Crystal, Space group, System, Method, Remark, Magnetic moment [μB/atom], measured
orthorhombic MnTiCaSrO₆, "Pmmm, No. 47", -1.5% (001) biaxial strain, RPBE, -, 0.30, -
tetragonal NiCoBi₂O₆, "P4mm, No. 99", -, BLYP, -, 0.13, -
orthorhombic PdCoPt, "Imm2, No. 44", constrained to the FeCoPd lattice, PBEsol, -, 0.85, -
cubic EuB₆, "Pm-3m, No. 221", -, revPBE+U, -, 1.00, saturation moment per atom 1 μB (cubic hexaboride)
GeFe2O4, Fd-3m, +1.6% uniaxial strain along [111], PBE, -, 1.14, -
trigonal NiMnAs₂, "P-3m1, No. 164", -, r2SCAN, not the ground state, 0.68, -
cubic CoLi₄F₇, "F-43m, No. 216", +1.5% (001) biaxial strain, PBE, doubtful, 0.33, -
orthorhombic MnCd₃Te₄, "Pmm2, No. 25", -, PBEsol, -, 0.00, -
hexagonal Au₂PtNi, "P-6m2, No. 187", constrained to the PdPtAu₂ lattice, LDA (VWN), -, 0.10, -
orthorhombic NiCo₄Ru₃, "Amm2, No. 38", constrained to the Fe₃Co₄Ni lattice, revPBE, -, 0.60, -
orthorhombic Ta₂Bi₂EuO₉, "Aea2, No. 41", -, PBE+U, -, 0.50, -
orthorhombic SnCrAgO₄, "Imma, No. 74", -, r2SCAN, -, 0.00, -
tetragonal PtCo₂Nb, "P4/mmm, No. 123", -, PBEsol, -, 0.18, -
tetragonal Ni₉Fe₂Mn, "P4/mmm, No. 123", "+2.25% biaxial strain in (001), no Poisson relaxation", PBEsol, -, 1.23, -
Cr3MnSi4, R3, -, PBEsol, -, 0.33, -
ThCr2Si2-type Co₂SrP₂, -, -, LDA, -, 0.00, -
orthorhombic SnCoCu₂Se₄, "Fmm2, No. 42", "+3% strain along the [001] axis, no transverse cell relaxation", LDA, -, 0.00, -
hexagonal MnK₆O₄, "P6₃mc, No. 186", FM state, PBEsol, -, 0.45, -
NiFe, Pm-3m, -, PBE, -, 1.74, "Fe0.5Ni0.5 (alloy, Fm-3m): saturation moment per atom 1.56 μB (single crystal, 300 K, disordered, volume magnetization)"
monoclinic VNb₃Ti₂N₆, "Cm, No. 8", -, r2SCAN, -, 0.10, -
tetragonal AlRuBi₂O₆, "P4/mmm, No. 123", constrained to the Bi₂RuTiO₆ lattice, PBEsol, -, 0.11, -
hexagonal FeAs, "P6₃/mmc, No. 194", -, PBE, not the ground state, 0.52, -
hexagonal Al₃Cu₃Co₂, "P-6m2, No. 187", constrained to the Ir₂Cu₃Al₃ lattice, PBE, -, 0.08, -
tetragonal Co₂FeAl, "P4/mmm, No. 123", -, PBEsol, -, 1.20, "Co2FeAl (Fm-3m): saturation moment per atom 1.175 μB (polycrystal, 10 K, M-H loop)"
orthorhombic GaCu₂Ag₃Fe₂, "Pmmm, No. 47", -, PBE, -, 0.62, -
tetragonal NiCo₂Fe, "P4/mmm, No. 123", -, PBEsol, -, 1.57, -
B2 CuTi, "Pm-3m, No. 221", constrained to the TiRu lattice, PBE, -, 0.45, -
cubic SnCu₂O₄, "Fd-3m, No. 227", -, PBEsol, -, 0.29, -
cubic Mn₂IrFe, "Fm-3m, No. 225", -, PBE, -, 1.77, -
monoclinic MnSb₂S₄, -, -, LDA, -, 0.71, -
B20 MnSi, P213, -, PBE, -, 0.48, saturation moment per atom 0.2 μB (magnetization measurement)
monoclinic AlNiLi₂O₄, "C2/m, No. 12", +1.5% (001) biaxial strain, PBEsol, -, 0.12, -